rev-vdW-DF2 gives lithium cobalt phosphate (I-4) an atomic volume of 11.9 Å^3/atom. Measurements on LiCoPO4 (Pnma) find a volume of 10.11 Å³/atom (300 K, diffraction).
PET-OMat-S (machine-learned potential) predicts that LuPtCd2 (P4/mmm) has a lowest zone-centre optic mode frequency (negative when imaginary) of 32.03 cm⁻¹.
LAK gives CdZnV2O7 (C2) (biaxial ε∥ = +2.25%, (001) plane) a theoretical energy gap of 2.91 eV.
GGA-PBEsol gives ordered CdS0.8Se0.2 (Imm2) ([001] axis strained by +2.4%, remaining dimensions unchanged) a theoretical min. direct gap of 0.724 eV.